Computed values

Compound & Symmetry & Case & Theory & Remark & Cell volume per atom [A^3/atom] & measured \\
\hline
CdGeAs$_{4}$C$_{2}$ & P$\bar{6}$m2, no. 187 & - & MACE-MPA-0 (machine-learned potential) & - & 17 & - \\
Ti3Nb & Pm-3m & - & rev-vdW-DF2 & - & 17 & - \\
KN$_{3}$ (potassium azide) & P4/mmm, no. 123 & - & PET-OMAD-S (machine-learned potential) & - & 17 & KN3 (I4/mcm): volume = 16.62 Å³/atom (diffraction) \\
NiIrTi$_{2}$Si$_{2}$ & Pmn2$_{1}$, no. 31 & biaxially strained by +3% in the (100) plane & DFT-PBEsol & - & 14 & - \\
NbY$_{3}$O$_{7}$ & Cmmm, no. 65 & at 20 GPa & PW91 & - & 12 & - \\
Ni$_{2}$CoMn & Pmmm, no. 47 & [001] axis strained uniaxially by +1% & DFT-PBEsol & - & 11 & - \\
TiO$_{2}$ (titanium dioxide) & Pnma, no. 62 & biaxially strained by +1% in the (010) plane & GFN1-xTB (tight binding) & doubtful: it relaxed to a cell whose proportions differ from the given one's by over 8% & 15 & unstrained TiO2 (P42/mnm): volume = 10.41 Å³/atom (diffraction) \\
BaSrTi$_{2}$O$_{6}$ (BST50) & P4/mmm, no. 123 & [001] axis strained uniaxially by -1.5% & rigid-ion Morse (force field) & - & 12 & - \\
Cu$_{3}$KO$_{2}$ & R$\bar{3}$m, no. 166 & at 2.5 GPa & PBE+D3(BJ) & - & 16 & - \\
monoclinic copper(II) fluoride & - & - & DFT-PBE & not the ground state & 12 & volume = 11.57 Å³/atom (diffraction) \\
C$_{3}$Si & R3m, no. 160 & - & optB88-vdW & - & 8 & - \\
Ge$_{2}$SiC & P3m1, no. 156 & at 16 GPa & PET-OMat-S (machine-learned potential) & - & 16 & - \\